Simulation summary

r²SCAN+rVV10 run on 2H-ScCuO2 (P63/mmc), Pt substituting for Cu, 1 in 8 finished: computed widest gap near the Fermi level = 1.752 eV, computed gap between filled and empty levels = 0.033 eV; vs lab value: undoped ScCuO2 (phase not stated): optical gap 3.3 eV
B1WC run on IrCa₄O₆ (R-3c, No. 167) finished: computed widest gap near the Fermi level = 2.581 eV, largest spin moment on one atom = 0.649 μB; vs lab value: ordered moment 0.42 μB (for Ir, taking the moments' arrangement from a calculation, at 4 K, by neutron diffraction, on a powder)
HSE06 hybrid DFT run on Al₅Ga₂PAs₆ (Cm, No. 8), neutral P_Ga center (next to 4 As), supercell of 28 atoms finished: computed widest gap near the Fermi level = 0.792 eV, computed gap between filled and empty levels = 0.407 eV
HSE06 hybrid DFT run on ordered Ge₀.₂₅Si₀.₇₅ (Pm, No. 6), Sb_Ge center (next to 3 Ge and 1 Si), sublattice concentration 1/8 finished: computed widest gap near the Fermi level = 0.556 eV, computed gap between filled and empty levels = 0.000 eV
HSE06 hybrid DFT run on AlCa₃Na₃As₄ (P6₃mc, No. 186), Si_As center (4-fold site), sublattice concentration 1/16 finished: computed widest gap near the Fermi level = 1.185 eV, computed gap between filled and empty levels = 0.000 eV, net spin moment of the cell = 1 μB, largest spin moment on one atom = 0.177 μB
HSE06 hybrid DFT run on Ge6SSeTe4 (Pm), Cu substituting for Ge (next to 1 S and 5 Te), 1 in 24 (remark: doubtful: this method may have relaxed the cell to another structure than the given one) finished: computed widest gap near the Fermi level = 0.469 eV
MGGAC run on LiNaS (P4/nmm, No. 129), Pb_Na center, doped with 6.25% lead finished: computed widest gap near the Fermi level = 2.095 eV, computed gap between filled and empty levels = 1.028 eV
HSE06 hybrid DFT run on ZnS (P3m1, No. 156), vanadium-on-Zn substitution (site 3 of 8), sublattice concentration 1/24 finished: computed widest gap near the Fermi level = 1.786 eV, computed gap between filled and empty levels = 0.000 eV, net spin moment of the cell = 3 μB, largest spin moment on one atom = 2.529 μB; vs lab value: undoped ZnS (sphalerite, F-43m): band gap 3.6 eV (at Γ)
GFN1-xTB (tight binding) run on B₃P₂As (Pmm2, No. 25), Ge_B center (site 2 of 4), sublattice concentration 1/12 finished: computed widest gap near the Fermi level = 0.340 eV, computed gap between filled and empty levels = 0.000 eV
r2SCAN meta-GGA run on K3Cu3As2 (R-3m), neutral K vacancy (18-fold site), 32-atom cell finished: computed widest gap near the Fermi level = 1.244 eV, computed gap between filled and empty levels = 0.000 eV
r2SCAN meta-GGA run on Al₂GaP₃ (P6₃mc, No. 186) finished: computed widest gap near the Fermi level = 1.827 eV, computed gap between filled and empty levels = 1.827 eV
HSE06 hybrid DFT run on Ca6PtO8 (Fm-3m), neutral Li interstitial, 30-atom cell (remark: doubtful) finished: computed widest gap near the Fermi level = 1.973 eV
HSE06 hybrid DFT run on Nb₃LiO₈ (Cm, No. 8), Na_Li center, sublattice concentration 1/4 finished: computed widest gap near the Fermi level = 3.829 eV, computed gap between filled and empty levels = 3.829 eV; vs lab value: undoped Nb3LiO8 (P21/c): band gap 3.76 eV (powder, diffuse reflectance)
HSE06+D3(BJ) run on Sn₂Hf₃S₂Se₈ (P-3m1, No. 164), neutral v_S center, supercell of 45 atoms finished: computed widest gap near the Fermi level = 0.933 eV, computed gap between filled and empty levels = 0.933 eV
DFT (PBEsol) run on Zn₃HgCd₂S₆ (P3m1, No. 156), neutral v_Cd center (site 1 of 2), supercell of 36 atoms (remark: doubtful: the moment doesn't fit the electron count, so bands are partly filled on this k-mesh) finished: computed widest gap near the Fermi level = 0.704 eV, computed gap between filled and empty levels = 0.000 eV
HSE06 hybrid DFT run on delafossite InCuO₂, Al_In center, sublattice concentration 1/7 finished: computed widest gap near the Fermi level = 1.860 eV, computed gap between filled and empty levels = 1.860 eV
HSE06 hybrid DFT run on H6PNO4 (I-42d) finished: computed widest gap near the Fermi level = 7.519 eV, computed gap between filled and empty levels = 7.519 eV; vs lab value: optical gap 6.8 eV (approximate one-photon absorption edge)
r2SCAN meta-GGA run on BiLuSr₂O₆ (R-3, No. 148) finished: computed widest gap near the Fermi level = 2.409 eV, computed gap between filled and empty levels = 2.409 eV
HSE06+D3(BJ) run on ordered In₀.₅Ga₀.₅S₀.₇₅Te₀.₂₅ (P3m1, No. 156), neutral Te_S center (site 3 of 3), supercell of 32 atoms finished: computed widest gap near the Fermi level = 1.317 eV, computed gap between filled and empty levels = 1.317 eV
PBE0+SOC run on AuLiP₂ (C2/m, No. 12), Sb_P center, doped with 5% antimony finished: computed widest gap near the Fermi level = 1.406 eV, computed gap between filled and empty levels = 1.406 eV
HSE06 hybrid DFT run on Sr₃GeO₅ (P-43m, No. 215), neutral v_Ge center, supercell of 36 atoms finished: computed widest gap near the Fermi level = 2.412 eV, computed gap between filled and empty levels = 2.412 eV, net spin moment of the cell = 4 μB, largest spin moment on one atom = 0.720 μB
PBEsol+U run on VMgO₂ (I4₁/amd, No. 141), Na_Mg center, sublattice concentration 1/8 finished: computed widest gap near the Fermi level = 1.402 eV, computed gap between filled and empty levels = 0.000 eV
HSE06 hybrid DFT run on ordered ZnS₀.₂Te₀.₈ (Cm, No. 8), Ga_Zn center (next to 4 Te), sublattice concentration 1/25 finished: computed widest gap near the Fermi level = 1.751 eV, computed gap between filled and empty levels = 0.000 eV
ωB97X run on ordered Cd₀.₇₅Hg₀.₂₅S (P1, No. 1), neutral v_S center (site 1 of 8), supercell of 32 atoms finished: computed widest gap near the Fermi level = 6.552 eV, computed gap between filled and empty levels = 6.552 eV
r²SCAN50 run on CsH₅P₂O₈ (P-1, No. 2), neutral v_O center (site 7 of 8), supercell of 32 atoms finished: computed widest gap near the Fermi level = 10.91 eV, computed gap between filled and empty levels = 10.91 eV
HSE06 hybrid DFT run on stannite SnCdCu₂S₄ (I-42m, No. 121), Cr_Cd center, sublattice concentration 1/4 finished: computed widest gap near the Fermi level = 1.078 eV, computed gap between filled and empty levels = 1.078 eV, net spin moment of the cell = 4 μB, largest spin moment on one atom = 3.610 μB; vs lab value: undoped SnCdCu2S4 (I-42m): band gap 1.38 eV
HSE06+SOC run on Y₂CaO₄ (Fd-3m, No. 227) finished: computed widest gap near the Fermi level = 5.843 eV, computed gap between filled and empty levels = 5.843 eV
HSE06 hybrid DFT run on ordered Cd₀.₈Zn₀.₂S₀.₈Te₀.₂ (I-4m2, No. 119), As_S center (next to 4 Cd), sublattice concentration 1/12 finished: computed widest gap near the Fermi level = 1.339 eV, computed gap between filled and empty levels = 0.000 eV
HSE06 hybrid DFT run on Zr3Ni4Bi2Sb2 (Fmm2) finished: computed widest gap near the Fermi level = 0.607 eV, computed gap between filled and empty levels = 0.607 eV
HISS run on R-phase FeBiO₃, Li_Bi center, sublattice concentration 1/8 finished: computed widest gap near the Fermi level = 2.285 eV, computed gap between filled and empty levels = 2.285 eV, net spin moment of the cell = 2 μB, largest spin moment on one atom = 4.144 μB
r²SCAN0 run on Mg₃S₂Se (Cc, No. 9), neutral v_Mg center (site 2 of 3), supercell of 72 atoms finished: computed widest gap near the Fermi level = 2.822 eV, net spin moment of the cell = 2 μB, largest spin moment on one atom = 0.489 μB
HSE06 hybrid DFT run on LiSbS₂ (R-3, No. 148), neutral v_S center (5-fold site), supercell of 48 atoms finished: computed widest gap near the Fermi level = 1.256 eV, computed gap between filled and empty levels = 1.256 eV